DFT results

orthorhombic Ba2TiSnO6 [Pmm2]; PBE (remark: without LO-TO splitting); highest zone-center phonon frequency 655 cm⁻¹
VI2 [P-3m1]; LDA (VWN); hole mass (harmonic mean over directions) 1.358 m_e; largest spin moment on one atom 2.560 μB
trigonal Al3SbAs2 [P3m1]; mBJ; mean electron effective mass 0.15 electron masses
monoclinic NaLi2F3 [P2_1/m]; SevenNet-l3i5 (machine-learned potential); volume 10.1 Å³ per atom
monoclinic TeCr3O8 [Pm]; PBE; mean distance from the Te site to its 6 nearest neighbours 2.114 Å
cubic GeTe; SevenNet-0 (machine-learned potential); volume 27.1 Å³ per atom [experimental value: volume = 26.81 Å³/atom (diffraction)]
trigonal Cu2CdSnO4 [P-3m1], (10-10) biaxial strain, ε = +0.5%; MACE-MPA-0 (machine-learned potential); volume 15.0 Å³ per atom
trigonal Nb2C [P-3m1], [11-20]–[0001] shear strain: +0.75%; PET-OMAD-S (machine-learned potential); energy relative to the unstrained cell 0.102 meV/atom; shear stress 0.274 GPa
monoclinic ordered IrPtGe0.5Si1.5 [Pm]; r2SCAN; density of states within about 0.2 eV of the Fermi level 0.129 states/eV per atom
trigonal ordered CuIn0.5Al0.5O2 [P-3m1], (10-10) biaxial strain, ε = +1%; PET-OMAD-S+D3(BJ) (machine-learned potential); volume 11.6 Å³ per atom
trigonal SnSi2 [P3m1], (0001) biaxial strain, ε = -1.2%; GFN1-xTB (tight binding); volume 24.8 Å³ per atom
cubic CdO [Fm-3m]; PBE; shear modulus (Hill average) 44.06 GPa; Young's modulus (Hill average) 118.4 GPa; Poisson's ratio (Hill average) 0.344; longitudinal speed of sound in a polycrystal 4.871 km/s; transverse speed of sound in a polycrystal 2.377 km/s; elastic Debye temperature 332.5 K [experimental value: Debye temperature = 255 K (NaCl structure, diffraction, neutral-atom scattering factors, X-ray Debye-Waller factors)]
tetragonal CeLaTa2Se2 [P4mm], in the CeLaTa2Te2 lattice; LDA; net magnetic moment 0.00 μB per atom
trigonal In2Ga4As5Sb [P3m1], +1% [11-20] uniaxial strain; PBEsol; volume 25.7 Å³ per atom
trigonal ordered InTe0.25Se0.25S0.5 [P3m1], (0001) biaxial strain, ε = -3%; MACE-MPA-0+D3(BJ) (machine-learned potential); energy relative to the unstrained cell 14.20 meV/atom; mean in-plane stress, positive in tension -2.697 GPa
monoclinic ZrMoO5 [Pm]; PBEsol; formation energy -2.56 eV per atom
inverse perovskite La3InN; PBE; density of states within about 0.2 eV of the Fermi level 0.522 states/eV per atom; shear modulus (Hill average) 42.34 GPa; Young's modulus (Hill average) 104.7 GPa; elastic constant C11 127.1 GPa; elastic constant C12 35.58 GPa; elastic constant C44 40.22 GPa
tetragonal NaPdPSe4 [I4/mcm], (100) biaxial strain, ε = -1%; PBEsol; computed band gap 0.72 eV
h-BN, -2.4% [1-100] uniaxial strain; non-SCC DFTB+LJ (tight binding); computed band gap 3.47 eV [experimental value: unstrained BN (h-BN, P63/mmc): band gap = 5.97 eV (approximate)]
monoclinic ordered ScTa0.5Nb0.5O4 [P2], [010]–[100] shear strain: +4.5%; r2SCAN; mean distance to the nearest neighbour 1.946 Å; shortest distance from O to its first shell of neighbours 1.867 Å; longest distance from O to its first shell of neighbours 2.265 Å
InGaO3 [Cm], +2% uniaxial strain along [001]; PBEsol (remark: doubtful); hole mass (harmonic mean over directions) 1.775 m_e
rhombohedral ordered Ga0.5Al1.5O3 [R-3]; PBE; lattice constant a 4.925 Å; lattice constant c 13.69 Å; density 4.274 g/cm³; mean distance to the nearest neighbour 1.879 Å; shortest distance from Al to its first shell of neighbours 1.854 Å; longest distance from Al to its first shell of neighbours 2.028 Å
tetragonal Zr2Ge2SeO [P4mm]; MACE-MPA-0 (machine-learned potential) (remark: without LO-TO splitting); highest zone-center phonon frequency 304 cm⁻¹
ε-ZrH2; PW91; volume 9.2 Å³ per atom [experimental value: volume = 9.09 Å³/atom (diffraction)]